According to PBE0@PBE, a two-dimensional (2D) nanosheet of skippenite (Bi2Se2Te) (space group R-3m, rhombohedral) (2 layers) has a theoretical minimum direct energy gap of 1.711 eV. As measured, bulk Bi2Se2Te (alloy, R-3m) has a band gap of 0.25 eV (ARPES at 10-80 K).
At the PBE level, a (11-20) slab of CuAl2SiN4 (space group P-6m2, hexagonal) (6.3 Å film) shows a theoretical minimum direct energy gap of 0.513 eV.